Benchmark for CeNi (Cmcm)

Formation energy: calculated: PBEsol -0.236 eV/atom; r²SCAN+rVV10 -0.232 eV/atom; r2SCAN -0.264 eV/atom; HSE06 -0.302 eV/atom; optB86b-vdW -0.291 eV/atom; OFR2 -0.26 eV/atom | experiment: -60.6 kJ/mol, or -0.314 eV/atom (formation enthalpy, CrB type)
Bulk modulus: calculated: PBEsol 66.21 GPa; r2SCAN 55 GPa | experiment: 22 GPa (powder, 298 K, X-ray diffraction in a diamond anvil cell); 25 GPa (295 K, powder X-ray diffraction under pressure)
Band gap: calculated: r2SCAN 0.00 eV; OFR2 0.00 eV; MGGAC 0.00 eV; PBEsol 0.00 eV; HSEsol+SOC 0.00 eV; r²SCAN+rVV10 0.00 eV; PBEsol+SOC 0.00 eV; WC 0.00 eV; HSE06 0.00 eV; HISS 0.00 eV; optB86b-vdW 0.00 eV | experiment: 0 eV (a metal, no gap)